First-principles data

[DFT (PBEsol)] PdBi2 [P31m]: volume per atom = 25.1 Å³/atom; vs expt.: PdBi2 (I4/mmm): volume = 24.46 Å³/atom (diffraction)
[r2SCAN meta-GGA] PtSb [P63/mmc, No. 194], at the lattice parameters of NiSb: D(E) averaged from about 0.2 eV below to about 0.2 eV above EF = 0.277 states/eV per atom, mean Fermi velocity ⟨vF⟩ = 9.889 10⁵ m/s